Compound, Symmetry, System, Functional, Calculated energy band gap [eV], observed
Ba3Al2P4, C2/c, -, HSE06, 1.76, -
orthorhombic BeGeN2, "Pmc2_1, orthorhombic", -, an optimally tuned hybrid with spin-orbit coupling, 5.33, "band gap 4.9 eV (powder, diffuse reflectance)"
Hg2AuAlSe4, I-42m, -, r²SCANh, 0.36, -
monoclinic HLa4Pd8Pt12Si12, "Pm, monoclinic", treated as non-magnetic, r2SCAN, 0.00, -
triclinic N32Sr32V7W, "P1, triclinic", -, HSE06, 0.53, -
orthorhombic O4SrTlV, "P2_12_12_1, orthorhombic", -, DD-r²SCANH with spin-orbit coupling, 5.08, -
Ba5Sb2O2, P4/mmm, -, HSE06, 0.88, -
trigonal BaO3Sr2, "P-3m1, trigonal", -, HSE06, 4.17, -